Crystal  Space group  Case  Theory  Volume [Å³/atom]  experiment
Sn5SeTe4  C2/m  -  DFT (r2SCAN)  31.3  -
HfIn3N4  Pm-3m  ε_biax = +1.6% in the (110) plane  MACE-MPA-0 (machine-learned potential)  13.2  -
HfZrIn  P4/nmm  -  BEEF-vdW  23.5  -
PbSi2Ge3  Imm2  -  DFT (r2SCAN)  24.2  -
ScNiGa  P6_3/mmc  -  SG4  15.3  -
AuAl  P-6m2  -  DFT (PBEsol)  18.3  -
Cd2HgSSe2  P3m1  -  SevenNet-0 (machine-learned potential)  29.0  -
BaSrCdSb2  Cm  -  DFT (r2SCAN)  36.4  -
TiMoPtAl5  Pmm2  -  DFT (r2SCAN)  15.1  -
MgAl3  Fmmm  -  HSE12  17.6  -
MgZnSe2  P-4m2  at 2 GPa  SOGGA  23.3  -
TeSe2  C2  -  r2SCAN+D3(BJ)  29.0  -
InVO4  Cmcm  -  DFT (PBEsol)  13.6  volume = 13.53 Å³/atom (diffraction)
RbK2CuSe2  I4/mmm  -  DFT (r2SCAN)  38.1  -
TaNb2N3  R32  -  DFT (PBEsol)  10.6  -
KBC  P6_3/mmc  -  LAK  11.7  -
MgZnS2  P-4m2  +2% biaxial strain in the (001) plane  OFR2  21.0  -
Ba4PI4Br  C2/m  -  DFT (r2SCAN)  46.5  -
BaO  P6_3mc  -  DFT (LDA)  22.7  -
tetragonal Fe2B  I4/mcm  -  MACE-MPA-0 (machine-learned potential)  9.0  volume = 9.24 Å³/atom (diffraction)
InSbO4  F-43m  -  DFT (r2SCAN)  29.2  -
Sr2GeO4  P21/m  -  AM05  16.0  -
Cu3Au-type ZrPt3  -  -  vdW-DF2  18.1  volume = 15.88 Å³/atom (diffraction)
CaAg2GeSi  I4mm  -  DFT (LDA)  18.6  -